Calculated properties

Y₃PdZn₂ [P4/mmm, #123], ε_[001] = +1.2%, uniaxial; DFT-PBEsol; near-Fermi-level density of states (DOS, window half-width ≈ 0.2 eV) 0.703 states/eV per atom; energy relative to the unstrained structure 0.523 meV/atom; σ (uniaxial, tension positive) 0.872 GPa
Y₄CoCuS₂ [Amm2, #38], +3% (001) biaxial strain, out-of-plane dimension fixed; DFT-PBEsol; near-Fermi-level density of states (DOS, window half-width ≈ 0.2 eV) 0.636 states/eV per atom; energy relative to the unstrained structure 22.91 meV/atom; average in-plane stress (tensile positive) 5.736 GPa
SnSc₂Se₂Te₂ [P1, #1]; SevenNet-0+D3(BJ) (machine-learned potential); cell volume per atom 27.2 Å3/atom
NbW₈ [I4/mmm, #139], -3% (001) biaxial strain; OFR2; computed band gap 0.00 eV
hcp Li [P63/mmc]; DFT-PBEsol; bulk modulus 14 GPa [observed: Li (Im-3m): bulk modulus = 11.6 GPa (experimental value quoted from Kittel's table)]
Hg4SnS3Te2 [R3m]; optB88-vdW; near-Fermi-level density of states (DOS, window half-width ≈ 0.2 eV) 0.307 states/eV per atom
In₂Ga₅P₇ [R3m, #160]; DFT-PBEsol; hole effective mass (harmonic mean over directions) 0.267 m0
SrPtF6 [Fm-3m], +1.5% biaxial strain in the (001) plane; DFT-PBEsol (remark: doubtful); hole effective mass (harmonic mean over directions) 6.010 m0